Calculations on tetragonal lithium manganese(III) oxide with r2SCAN+U yield a ρ of 4.22 g/cm^3 and an energy above the convex hull of competing phases of 17 meV atom⁻¹. In experiments on LiMnO2 (orthorhombic, Pmmn), the density is 4.2 g/cm³.
With r²SCAN, we obtain for Al$_{4}$Ge$_{5}$Pt in No. 12 a ρ of 5.37 g/cm^3, an energy above the convex hull of competing phases of 4 meV atom⁻¹, a cohesive energy E$_{c}$ of 4.24 eV atom⁻¹ and a density of states at the Fermi level of 0.20 per eV per atom.
With r²SCAN, we obtain for the KLa$_{5}$LiMoO$_{18}$Tc$_{4}$(1$\bar{1}$3) surface in No. 1 a specific surface energy of 1.35 J/m^2.
With r²SCAN, we obtain for AlCo$_{4}$Y in No. 65 a magnetic moment per atom of 0.00 Bohr magnetons per atom. Measurements on AlCo4Y (alloy, P6/mmm) find a saturation moment per atom of 0.7 μB (4 K, magnetisation to 9 T).
With r2SCAN+rVV10, we obtain for titanium diphosphide (TiP$_{2}$) in No. 62 a calculated bandgap energy of 0.00 eV.
Calculations on AgAu$_{2}$BiO in No. 2 with r2SCAN+rVV10 yield a ρ of 12.83 g/cm^3, an energy above the convex hull of competing phases of 62 meV atom⁻¹, a cohesive energy E$_{c}$ of 3.66 eV atom⁻¹ and a density of states at the Fermi level of 0.20 per eV per atom.
With r2SCAN+rVV10, we obtain for Mo$_{5}$P$_{3}$ in No. 11 (no spin) an atomic volume of 14.7 Å3/atom.
With r2SCAN+rVV10, we obtain for Hg$_{2}$Te in No. 156 a ρ of 9.24 g/cm^3, an energy above the convex hull of competing phases of 11 meV atom⁻¹, a cohesive energy E$_{c}$ of 1.43 eV atom⁻¹ and a density of states at the Fermi level of 0.12 per eV per atom.